First-principles data

PBEsol predicts that Hf2PdGa (Fm-3m) (remark: without LO-TO splitting) has a top zone-centre optical mode of 172 cm^-1.
PBEsol gives LaCu2InO4 (P-3m1) (-1.5% biaxial strain in the (0001) plane) (remark: without LO-TO splitting) a top zone-centre optical mode of 705 cm^-1.
PBEsol gives BaAuSn (#194) (biaxial ε∥ = -0.75%, (11-20) plane) (remark: without LO-TO splitting) a top zone-centre optical mode of 157 cm^-1.
PET-OMat-S (machine-learned potential) predicts that RuIrGeSi (#99) (remark: without LO-TO splitting) has a top zone-centre optical mode of 393 cm^-1.
PBEsol gives W2Cu (#164) (remark: without LO-TO splitting) a top zone-centre optical mode of 198 cm^-1.
HISS gives HfSeH2 (#160) (remark: without LO-TO splitting) a top zone-centre optical mode of 1456 cm^-1.
PET-OMat-S (machine-learned potential) predicts that K4Na2PAs (#187) (constrained to the K4Na2PSb lattice) (remark: without LO-TO splitting) has a top zone-centre optical mode of 144 cm^-1.
PBEsol gives ordered Li0.5Na0.5Cl (#122) (remark: without LO-TO splitting) a top zone-centre optical mode of 349 cm^-1.
r2SCAN predicts that ordered Sn0.5Ge0.5O2 (#47) (uniaxial strain ∥ [100]: +4.5%, transverse dimensions constant) (remark: without LO-TO splitting) has a top zone-centre optical mode of 814 cm^-1.
HSE06 gives BaMnWO6 (#149) (+2% strain applied along the [11-20] axis) (remark: without LO-TO splitting) a top zone-centre optical mode of 816 cm^-1.
PBEsol gives Ag5Li (#47) (remark: without LO-TO splitting) a top zone-centre optical mode of 322 cm^-1.
HISS predicts that silicon disulfide (#154) (at a pressure of 1.5 GPa) (remark: without LO-TO splitting) has a top zone-centre optical mode of 582 cm^-1. As measured, SiS2 (bulk chain structure of edge-sharing tetrahedra, Ibam) at ambient pressure has a highest zone-centre phonon of 630 cm⁻¹ (Raman).
PBEsol gives Ca3ZnO4 (#65) (-0.8% strain applied along the [001] axis) (remark: without LO-TO splitting) a top zone-centre optical mode of 516 cm^-1.
PBEsol predicts that LiCuHgSiS4 (#82) (remark: without LO-TO splitting) has a top zone-centre optical mode of 511 cm^-1.
r2SCAN gives VRhZn (#129) (-3% (001) biaxial strain, out-of-plane dimension fixed) (remark: without LO-TO splitting) a top zone-centre optical mode of 372 cm^-1.
r2SCAN gives Ag6In (#12) (constrained to the Ag6Al lattice) (remark: without LO-TO splitting) a top zone-centre optical mode of 168 cm^-1.
PBEsol predicts that LaCuSb (#187) (constrained to the LaPtSb lattice) (remark: without LO-TO splitting) has a top zone-centre optical mode of 179 cm^-1.
HSE12 gives TiIr2Ga (#225) (constrained to the MnIr2Ga lattice) (remark: without LO-TO splitting) a top zone-centre optical mode of 269 cm^-1.
AM05 predicts that Rh2CdIn (#123) (remark: without LO-TO splitting) has a top zone-centre optical mode of 197 cm^-1.
PBEsol gives TaNbW2Mo8 (P-1) (+2.4% biaxial strain in the (100) plane) (remark: without LO-TO splitting) a top zone-centre optical mode of 266 cm^-1.
PBEsol predicts that CuGaAl (#216) (remark: without LO-TO splitting) has a top zone-centre optical mode of 267 cm^-1.
PBEsol gives LiCa2AgBr6 (R3) (+3% uniaxial strain along [1-100]) (remark: without LO-TO splitting) a top zone-centre optical mode of 236 cm^-1.
PBEsol predicts that Hf2CoN (#63) (-1.6% strain applied along the [010] axis) (remark: without LO-TO splitting) has a top zone-centre optical mode of 513 cm^-1.
MACE-MPA-0 (machine-learned potential) gives Ta2Hf2Ru (#139) (remark: without LO-TO splitting) a top zone-centre optical mode of 157 cm^-1.
PBEsol gives SrN6 (Fddd) (at 5 GPa) (remark: without LO-TO splitting) a top zone-centre optical mode of 2204 cm^-1.
r2SCAN predicts that MgZn3TeSe3 (#6) (constrained to the CdZn3TeSe3 lattice) (remark: without LO-TO splitting) has a top zone-centre optical mode of 295 cm^-1.
HSE06 gives Ga5AlP4Sb2 (Pmm2) (remark: without LO-TO splitting) a top zone-centre optical mode of 417 cm^-1.
PET-OMat-S (machine-learned potential) gives KLaIn2Br6 (R3) (remark: without LO-TO splitting) a top zone-centre optical mode of 147 cm^-1.
PET-OMAD-S (machine-learned potential) predicts that ScTa5 (#189) (remark: without LO-TO splitting) has a top zone-centre optical mode of 269 cm^-1.
r2SCAN gives α′-Ag3In (+1% strain applied along the [111] axis) (remark: doubtful: the k-mesh, or the interpolation on it, may be too coarse; without LO-TO splitting) a top zone-centre optical mode of 147 cm^-1.
PBEsol gives Ta2TiCo9 (#164) (remark: without LO-TO splitting) a top zone-centre optical mode of 299 cm^-1.
PET-OMat-S (machine-learned potential) predicts that HfCuSi2 (#129) (+2.4% (001) biaxial strain, out-of-plane dimension fixed) (remark: without LO-TO splitting) has a top zone-centre optical mode of 319 cm^-1.